Computed values

## cubic perovskite BZO
GW (G0W0@PBE) results
calculated minimum direct band gap: 4.847 eV
expt.: smallest direct gap = 4.89 eV (cubic perovskite, UV-visible transmittance)

## Sn3Ge3N8 in Pm
PBEsol results
calculated minimum direct band gap: 0.700 eV

## h-scandium mononitride in P63/mmc
PBE results
calculated minimum direct band gap: 1.133 eV
expt.: ScN (rock-salt, Fm-3m): smallest direct gap = 2.1 eV

## TlI in Pm-3m, on the lattice of CsI
r2SCAN results
calculated minimum direct band gap: 2.546 eV
expt.: unstrained TlI (Cmcm): band gap = 2.8 eV

## MoS2, sheet, +1% uniaxial strain along a shortest lattice vector, other dimensions held
PBE0@PBE results
calculated minimum direct band gap: 2.763 eV

## ScInSi2O7 in C2
LDA results
calculated minimum direct band gap: 3.332 eV

## PbHfN2 in P3m1, lattice fixed to that of PbTiN2
HSE06 results
calculated minimum direct band gap: 1.382 eV

## silicon dioxide in P41212, P = 4 GPa
r2SCAN results
calculated minimum direct band gap: 6.675 eV
expt.: SiO2 (P42/mnm) at ambient pressure: optical gap = 8.75 eV (single crystal, 290 K, optical absorption threshold)